Sb3GaSeS3Te2 [Cm] | rev-vdW-DF2 (remark: doubtful: the gap is so narrow that the bands may be inverted) | direction-averaged hole mass mh (harmonic mean) 0.427 m_0
Al2TaNbO8 [Cm] | DFT (LDA) (remark: doubtful) | direction-averaged hole mass mh (harmonic mean) 1.308 m_0
tungsten disulfide (WS2) [P63/mmc] | optB88-vdW | direction-averaged hole mass mh (harmonic mean) 0.691 m_0; vs experiment: WS2 (single layer, P63/mmc): hole mass = 0.4 m_e (monolayer, film, 110 K, ARPES)
RbPb2AsBr2 [P-6m2] | r2SCAN+rVV10 | direction-averaged hole mass mh (harmonic mean) 0.441 m_0 | Voigt–Reuss–Hill shear modulus 13.81 GPa | VRH-averaged elastic modulus E 36.18 GPa | single-crystal elastic constant C11 42.25 GPa | single-crystal elastic constant C12 25.38 GPa
Cd2Zn8Te5SSe4 [Pm] | DFT (LDA) | direction-averaged hole mass mh (harmonic mean) 0.220 m_0 | mixing enthalpy with respect to Cm CdZn4S3Se2 and Cm CdZn4Te3Se2 -0.618 meV per atom
SnSiO4 [C2221] | DFT (LDA) | direction-averaged hole mass mh (harmonic mean) 3.144 m_0
Hf4ZrSe10 [C2/m], two-dimensional structure, number of layers: 1 | r2SCAN+D3(BJ) (remark: doubtful) | direction-averaged hole mass mh (harmonic mean) 0.196 m_0
SnPtS2Se2 [Pm], two-dimensional structure, 2-layer-thick film | DFT (PBE) | direction-averaged hole mass mh (harmonic mean) 0.485 m_0
Zn4Cd4S4Se3Te [Pm] | r2SCAN+D4 | direction-averaged hole mass mh (harmonic mean) 0.328 m_0 | mixing enthalpy with respect to Pm Cd8S4Se3Te and Pm Zn8S4Se3Te 17.79 meV per atom
Mg2GeSiN4 [Pc] | DFT (PBEsol) | direction-averaged hole mass mh (harmonic mean) 1.535 m_0 | Voigt–Reuss–Hill shear modulus 92.88 GPa | VRH-averaged elastic modulus E 234.9 GPa
Sc5InN6 [C2/m] | DFT (PBEsol) | direction-averaged hole mass mh (harmonic mean) 0.488 m_0
BaSrZrSnO6 [Pmmm] | DFT (PBEsol) (remark: doubtful) | direction-averaged hole mass mh (harmonic mean) 1.145 m_0